Within r2SCAN+U, Sr₁₆ZnCr₇Sb₈O₄₈ [No. 87] (remark: the magnetic order is undecided) is found to have a largest atomic moment of 2.40 μB, a magnetisation of 0.24 T, a size of the spin polarisation at Fermi level of 100 % and a lead of parallel spins over the best other order of 0.0 meV per magnetic atom.

Within DFT (r2SCAN), V₃N₂ [No. 194] (remark: the magnetic order is undecided) is found to have a largest atomic moment of 0.50 μB, a magnetisation of 0.00 T, a size of the spin polarisation at Fermi level of 0.00 % and a lead of parallel spins over the best other order of -2 meV per magnetic atom.

Ca2CoTeO6 [P21/c] was studied in r2SCAN+U, where its largest atomic moment equals 2.62 μB, its magnetisation equals 0.00 T and its lead of parallel spins over the best other order equals -7 meV per magnetic atom. Experiment gives Ca2CoTeO6 (P21/c) an ordered moment of 2.37 μB (for Co, at 2.2 K, by neutron diffraction, on a powder).

ZnMnCr₄S₈ [No. 216] was studied in DFT (r2SCAN), where its largest atomic moment equals 4.07 μB, its magnetisation equals 0.32 T and its lead of parallel spins over the best other order equals -3 meV per magnetic atom.

Within DFT (r2SCAN), LaGd3Ta12O36 [Cm] (remark: the magnetic order is undecided) is found to have a largest atomic moment of 6.90 μB, a magnetisation of 0.12 T and a lead of parallel spins over the best other order of 0.0 meV per magnetic atom.

spiroffite (Mn₂Te₃O₈) was studied in r2SCAN+rVV10, where its largest atomic moment equals 4.08 μB, its magnetisation equals 0.00 T and its lead of parallel spins over the best other order equals -23 meV per magnetic atom.

FeCo₄Ga [No. 156] was studied in DFT (r2SCAN), where its largest atomic moment equals 3.00 μB, its magnetisation equals 1.67 T, its size of the spin polarisation at Fermi level equals 58 % and its lead of parallel spins over the best other order equals 83 meV per magnetic atom.

Mn₃ClF₅ [No. 65] was studied in r2SCAN+U, where its largest atomic moment equals 4.30 μB, its magnetisation equals 0.00 T and its lead of parallel spins over the best other order equals -20 meV per magnetic atom.

Within DFT (r2SCAN), K₃IrO₄ [No. 139] (remark: the magnetic order is undecided) is found to have a largest atomic moment of 0.66 μB, a magnetisation of 0.17 T and a lead of parallel spins over the best other order of 0.0 meV per magnetic atom.

Within r2SCAN+rVV10, MgCr₂O₄ [No. 227] is found to have a largest atomic moment of 2.40 μB, a magnetisation of 0.00 T and a lead of parallel spins over the best other order of -41 meV per magnetic atom. Measurements on MgCr2O4 (Fd-3m) find an ordered moment of 2.2 μB (spinel, for Cr).

Within DFT (r2SCAN), Tb₃NiSi₂ [No. 62] (remark: 4f moments left out; the magnetic order is undecided) is found to have a largest atomic moment of 0.09 μB, a magnetisation of 0.08 T and a size of the spin polarisation at Fermi level of 18 %.

CrTi₂O₅ [No. 15] was studied in hybrid DFT (HSE06), where its largest atomic moment equals 2.44 μB, its magnetisation equals 0.28 T and its lead of parallel spins over the best other order equals -12 meV per magnetic atom.

Ni₂SnSe₃ [No. 164] was studied in r2SCAN+rVV10 (remark: the magnetic order is undecided), where its largest atomic moment equals 1.10 μB, its magnetisation equals 0.00 T, its size of the spin polarisation at Fermi level equals 0.00 % and its lead of parallel spins over the best other order equals -3 meV per magnetic atom.

Within DFT (r2SCAN), PuTl₇ [No. 225] (remark: the magnetic order is undecided) is found to have a largest atomic moment of 5.48 μB, a magnetisation of 0.29 T, a size of the spin polarisation at Fermi level of 38 % and a lead of parallel spins over the best other order of 1 meV per magnetic atom.

Ta₄MoFe [No. 123] was studied in DFT (r2SCAN), where its largest atomic moment equals 1.64 μB, its magnetisation equals 0.00 T, its size of the spin polarisation at Fermi level equals 0.00 % and its lead of parallel spins over the best other order equals -8 meV per magnetic atom.

Within hybrid DFT (HSE06), AgMnF₄ [No. 14] (remark: the magnetic order is undecided) is found to have a largest atomic moment of 3.28 μB and a magnetisation of 0.54 T.

Y₂MnCo₂ [No. 64] was studied in DFT (r2SCAN), where its largest atomic moment equals 3.59 μB, its magnetisation equals 0.67 T, its size of the spin polarisation at Fermi level equals 34 % and its lead of parallel spins over the best other order equals 14 meV per magnetic atom.

Within DFT (r2SCAN), B2 TiCo is found to have a largest atomic moment of 1.40 μB, a magnetisation of 0.39 T, a size of the spin polarisation at Fermi level of 66 % and a lead of parallel spins over the best other order of 84 meV per magnetic atom.

Within r2SCAN+rVV10, FeSe [No. 139] is found to have a largest atomic moment of 3.05 μB, a magnetisation of 0.00 T and a lead of parallel spins over the best other order of -336.4 meV per magnetic atom.

Within DFT (r2SCAN), LiPd₆Pt [No. 225] (remark: the magnetic order is undecided) is found to have a largest atomic moment of 0.18 μB, a magnetisation of 0.11 T, a size of the spin polarisation at Fermi level of 5 % and a lead of parallel spins over the best other order of 0.0 meV per magnetic atom.

Within DFT (r2SCAN), W₃Cr₅ [No. 38] is found to have a largest atomic moment of 2.35 μB, a magnetisation of 0.01 T, a size of the spin polarisation at Fermi level of 1 % and a lead of parallel spins over the best other order of -161 meV per magnetic atom.

Within DFT (r2SCAN), Nd2Fe4Co13 [R3m] (remark: 4f moments left out) is found to have a largest atomic moment of 3.01 μB, a magnetisation of 1.50 T, a size of the spin polarisation at Fermi level of 64 % and a lead of parallel spins over the best other order of 82 meV per magnetic atom.

Within hybrid DFT (HSE06), grattarolaite (Fe3O3(PO4)) [R3m] is found to have a largest atomic moment of 3.89 μB, a magnetisation of 0.00 T and a lead of parallel spins over the best other order of -160 meV per magnetic atom. When it is measured, the ordered moment is 4.14 μB (rhombohedral, for Fe, neutron powder diffraction).

Within DFT (r2SCAN), Fe₅Co₄ [No. 139] is found to have a largest atomic moment of 3.09 μB, a magnetisation of 2.48 T, a size of the spin polarisation at Fermi level of 20 % and a lead of parallel spins over the best other order of 101 meV per magnetic atom.

Within DFT (r2SCAN), FeTe₈S₇O₃₂ [No. 1] (remark: the magnetic order is undecided) is found to have a largest atomic moment of 2.98 μB, a magnetisation of 0.06 T and a lead of parallel spins over the best other order of 0.0 meV per magnetic atom.

Within DFT (r2SCAN), Fe₃Co₆NiGa₂ [No. 164] is found to have a largest atomic moment of 2.98 μB, a magnetisation of 1.55 T, a size of the spin polarisation at Fermi level of 27 % and a lead of parallel spins over the best other order of 104 meV per magnetic atom.

AlTi₁₅O₃₂ [No. 115] was studied in r2SCANh (remark: the magnetic order is undecided), where its largest atomic moment equals 0.19 μB and its magnetisation equals 0.02 T.

Ba₁₆YZr₇O₃₂ [No. 123] was studied in r2SCAN0 (remark: the magnetic order is undecided), where its largest atomic moment equals 0.47 μB and its magnetisation equals 0.01 T.

Mo₁₁RhSi₂₄ [No. 1] was studied in r2SCANh, where its largest atomic moment equals 0.16 μB and its magnetisation equals 0.02 T.

Within r2SCAN+U, ZnNi₇Ge₁₂O₃₂ [No. 8] (remark: the magnetic order is undecided) is found to have a largest atomic moment of 1.69 μB, a magnetisation of 0.04 T and a lead of parallel spins over the best other order of -2 meV per magnetic atom.

Within DFT (r2SCAN), Ni3CuO [Pm-3m] is found to have a largest atomic moment of 0.36 μB, a magnetisation of 0.00 T, a size of the spin polarisation at Fermi level of 0.00 % and a lead of parallel spins over the best other order of -6 meV per magnetic atom.

Within DFT (r2SCAN), ZrTi2Al [Amm2] is found to have a largest atomic moment of 0.51 μB, a magnetisation of 0.00 T and a size of the spin polarisation at Fermi level of 0.00 %.